Within PET-OMat-S (machine-learned potential), TiB2 (P6/mmm, #191) (lattice parameters set to HfB2 values) (remark: without LO-TO splitting) is found to have a top zone-centre optical mode of 756 cm-1. Within DFT (PBEsol), BAlN2 (R3m, #160) (remark: without LO-TO splitting) is found to have a top zone-centre optical mode of 1022 cm-1. Within GFN1-xTB (tight binding), Ga3P2As (P3m1, #156) (uniaxially strained by +2.25% along [0001]) (remark: without LO-TO splitting) is found to have a top zone-centre optical mode of 311 cm-1. Within PET-MAD-S 1.6 (machine-learned potential), Pb3Sn2Se2Te3 (I4mm, #107) (remark: without LO-TO splitting) is found to have a top zone-centre optical mode of 138 cm-1. delta-GaSe (P63mc) (-1.2% biaxial strain in the (0001) plane) was studied in r2SCAN+D3(BJ)-ATM (remark: without LO-TO splitting), where its top zone-centre optical mode equals 314 cm-1. As measured, unstrained GaSe (ε, P-6m2) has a highest zone-centre phonon of 308 cm⁻¹ (298 K, A1' mode, Raman). GaAl2PAs2 (I-4m2, #119) was studied in GFN1-xTB (tight binding) (remark: without LO-TO splitting), where its top zone-centre optical mode equals 390 cm-1. Within MACE-MPA-0 (machine-learned potential), Ag2BiAsO6 (R3, #146) (remark: doubtful: it relaxed to a cell whose proportions differ from the given one's by over 8%; without LO-TO splitting) is found to have a top zone-centre optical mode of 539 cm-1. Within PET-OMAD-S (machine-learned potential), MoPt (P4/mmm, #123) (remark: without LO-TO splitting) is found to have a top zone-centre optical mode of 186 cm-1. Within DFT (r2SCAN), HgZnSSe (P3m1, #156) (remark: without LO-TO splitting) is found to have a top zone-centre optical mode of 314 cm-1. 1T-SnSe2 (P-3m1, #164) (biaxially strained by +1% in the (0001) plane) was studied in MACE-MPA-0+D3(BJ) (machine-learned potential) (remark: without LO-TO splitting), where its top zone-centre optical mode equals 208 cm-1. Within DFT (PBE), HfSnO4 (Cmmm) (+2% uniaxial strain along [100]) (remark: without LO-TO splitting) is found to have a top zone-centre optical mode of 723 cm-1. Within PET-OMat-S (machine-learned potential), GeTaNbO6 (P42nm, #102) (remark: without LO-TO splitting) is found to have a top zone-centre optical mode of 824 cm-1. Within DFT (PBE), CdAl2HfO6 (P-3m1, #164) (biaxially strained by -1.5% in the (0001) plane) (remark: without LO-TO splitting) is found to have a top zone-centre optical mode of 916 cm-1. Within rigid-ion Morse (force field), SrAl2ZrO6 (R32, #155) (remark: without LO-TO splitting) is found to have a top zone-centre optical mode of 903 cm-1. In3NiSn (Cm, #8) was studied in PET-OMat-S (machine-learned potential) (remark: without LO-TO splitting), where its top zone-centre optical mode equals 201 cm-1. Within DFT (PBEsol), zinc-blende Si0.5Ge0.5 (pressurized to 3 GPa) (remark: without LO-TO splitting) is found to have a top zone-centre optical mode of 424 cm-1. When Si0.5Ge0.5 (diamond-type random alloy, Fd-3m) is measured, the highest zone-centre phonon is 490 cm⁻¹ (film, 300 K, Raman scattering). PtNiCu2 (C2/m) (at 3 GPa) was studied in PET-OMat-S (machine-learned potential) (remark: without LO-TO splitting), where its top zone-centre optical mode equals 261 cm-1. Within DFT (PBE), half-Heusler MgAuSn (pressurized to 4.5 GPa) (remark: without LO-TO splitting) is found to have a top zone-centre optical mode of 220 cm-1. Within SevenNet-l3i5 (machine-learned potential), Co2Mg11 (I-43m, #217) (remark: without LO-TO splitting) is found to have a top zone-centre optical mode of 333 cm-1. Z phase (NbCrN) (biaxially strained by -1% in the (001) plane) was studied in DFT (r2SCAN) (remark: without LO-TO splitting), where its top zone-centre optical mode equals 597 cm-1. Within PET-MAD-S 1.6 (machine-learned potential), WV3As4 (P-3m1, #164) (remark: without LO-TO splitting) is found to have a top zone-centre optical mode of 345 cm-1. ordered AlSe0.75S0.25 (P3m1, #156) was studied in DFT (LDA) (remark: without LO-TO splitting), where its top zone-centre optical mode equals 478 cm-1. Within DFT (PBE), Cs2Pb2Cl3I3 (P-4m2, #115) (remark: without LO-TO splitting) is found to have a top zone-centre optical mode of 188 cm-1. LiCr3O8 (Pnnm, #58) was studied in DFT (PBEsol) (remark: not the ground state; without LO-TO splitting), where its top zone-centre optical mode equals 1050 cm-1. Within DFT (r2SCAN), a sheet of VS2 (+3% uniaxial strain in its plane, at right angles to a shortest lattice vector) (remark: without LO-TO splitting) is found to have a top zone-centre optical mode of 432 cm-1. ordered Sn0.5Ge0.5O2 (I-4m2, #119) was studied in DFT (PBE) (remark: without LO-TO splitting), where its top zone-centre optical mode equals 753 cm-1. GeCdZn4O6 (R3, #146) was studied in CHGNet 0.3.0 (machine-learned potential) (remark: without LO-TO splitting), where its top zone-centre optical mode equals 450 cm-1. Within DFT (PBEsol), WTeO6 (P4mm, #99) (remark: without LO-TO splitting) is found to have a top zone-centre optical mode of 991 cm-1. Within DFT (PBEsol), MgCd2ZnS4 (P3m1, #156) (remark: without LO-TO splitting) is found to have a top zone-centre optical mode of 371 cm-1. Within RPBE, NaCl-type YbTe (remark: without LO-TO splitting) is found to have a top zone-centre optical mode of 107 cm-1. Measurements on it find a zone-centre TO phonon of 98 cm⁻¹ (IR). tetragonal PbTiO3 (P4mm, #99) (biaxially strained by +1.2% in the (100) plane) was studied in DFT (PBE) (remark: without LO-TO splitting), where its top zone-centre optical mode equals 756 cm-1. Experimentally, unstrained PbTiO3 (tetragonal, P4mm) has a highest zone-centre phonon of 794 cm⁻¹ (single crystal, A1(LO3) mode, Raman). GaAlBN3 (P3m1, #156) was studied in MACE-MPA-0 (machine-learned potential) (remark: without LO-TO splitting), where its top zone-centre optical mode equals 1097 cm-1.